Computed values

RPBE predicts that NiAs2O6 in No. 162 has a net spin moment of 0.22 Bohr magnetons per atom.
HSE06 gives the gadolinium gallium aluminum oxide GdGa2AlO6 in No. 146 a net spin moment of 0.70 Bohr magnetons per atom.
r2SCAN gives intermetallic AgCo2Sn in No. 25 a net spin moment of 0.88 Bohr magnetons per atom.
PBE gives intermetallic NiCoAl2 in No. 160 (remark: doubtful) a net spin moment of 0.39 Bohr magnetons per atom.
LDA predicts that intermetallic MnFe2Ni3 in No. 123 (+1.6% (001) biaxial strain, out-of-plane dimension fixed) has a net spin moment of 0.96 Bohr magnetons per atom.
LDA predicts that SbVSe4 in No. 187 (-2% biaxial strain parallel to (0001)) has a net spin moment of 0.14 Bohr magnetons per atom.
PBEsol predicts that Pd5CoSn2 in Pmm2 (at 2.5 GPa) has a net spin moment of 0.21 Bohr magnetons per atom.
LDA gives the vanadium niobium oxide VNbO4 in No. 8 a net spin moment of 0.29 Bohr magnetons per atom.
LAK gives intermetallic WFePtNi in No. 99 a net spin moment of 1.04 Bohr magnetons per atom.
LDA predicts that the manganese gallium nitride Mn3GaN in No. 221 (magnetic ordering: ferromagnetic) has a net spin moment of 0.62 Bohr magnetons per atom.
LDA predicts that intermetallic RuRhCo6 in No. 25 (shear strain of +5.4% between the [010] and [001] directions) has a net spin moment of 1.11 Bohr magnetons per atom.
Experimentally, unstrained Fe0.333Co0.333Ni0.333 (alloy, Fm-3m) has a saturation moment per atom of 1.702 μB (5 K, SQUID magnetometry). PBEsol predicts that intermetallic FeCoNi in No. 44 (uniaxial strain ∥ [010]: +0.5%) has a net spin moment of 1.59 Bohr magnetons per atom.
r2SCAN gives the calcium silver cobalt arsenide CaAgCoAs2 in No. 119 a net spin moment of 0.00 Bohr magnetons per atom.
PBE gives intermetallic AuNi2 in No. 139 (magnetic ordering: ferromagnetic) a net spin moment of 0.36 Bohr magnetons per atom.
PBE gives Ruddlesden–Popper Sr3V2O7 a net spin moment of 0.14 Bohr magnetons per atom.
In experiments on unstrained Mn3SnC (perovskite, Pm-3m), the saturation moment per atom is 0.42 μB (ferromagnetic, per Mn atom). PBEsol predicts that the manganese tin carbide Mn3SnC in No. 221 (+2.4% biaxial strain parallel to (111)) has a net spin moment of 0.64 Bohr magnetons per atom.
PBE predicts that intermetallic Fe2Co7Ni in No. 156 (+3% biaxial strain parallel to (0001)) has a net spin moment of 1.71 Bohr magnetons per atom.
PBEsol gives SrV2P4O14 in No. 2 (uniaxial strain ∥ [010]: -1.5%) a net spin moment of 0.19 Bohr magnetons per atom.
r2SCAN+rVV10 gives Cs2IrCl6 in Fm-3m a net spin moment of 0.11 Bohr magnetons per atom.
r2SCAN gives the lead tin ruthenium oxide Pb3SnRu2O9 in No. 123 a net spin moment of 0.27 Bohr magnetons per atom.
HSE06 gives the titanium niobium oxide TiNbO4 in No. 119 a net spin moment of 0.16 Bohr magnetons per atom.
In experiments on Fe0.5Ni0.5 (alloy, Fm-3m), the saturation moment per atom is 1.56 μB (single crystal, 300 K, disordered, volume magnetization). PBE gives L10 NiFe a net spin moment of 1.63 Bohr magnetons per atom.
revPBE predicts that intermetallic CoPd2Fe in No. 8 has a net spin moment of 1.39 Bohr magnetons per atom.
PBE predicts that B2 MnZn in Pm-3m has a net spin moment of 0.00 Bohr magnetons per atom.
PBEsol predicts that the lanthanum manganese tin oxide La2MnSnO6 in No. 12 (uniaxial strain ∥ [100]: -1%) has a net spin moment of 0.50 Bohr magnetons per atom.
PBEsol predicts that the strontium iron manganese oxide Sr2FeMnO6 in No. 225 has a net spin moment of 0.68 Bohr magnetons per atom.
PBEsol predicts that spinel Ni2GeO4 (+0.75% biaxial strain parallel to (001)) has a net spin moment of 0.57 Bohr magnetons per atom.
LDA predicts that the tungsten rhenium selenide W3ReSe8 in No. 187 (uniaxial strain ∥ [11-20]: -0.8%) has a net spin moment of 0.00 Bohr magnetons per atom.
PBE predicts that the strontium titanium ruthenium oxide Sr2TiRuO6 in No. 123 (at 10 GPa) has a net spin moment of 0.07 Bohr magnetons per atom.
PBEsol predicts that the titanium chromium nitride Ti2CrN3 in No. 71 (-0.8% biaxial strain parallel to (001)) has a net spin moment of 0.32 Bohr magnetons per atom.
PBE+U gives the erbium zirconium carbide ErZrC2 in No. 166 a net spin moment of 0.75 Bohr magnetons per atom.
r2SCAN predicts that the iron aluminum oxide Fe3Al2O6 in No. 58 has a net spin moment of 0.00 Bohr magnetons per atom.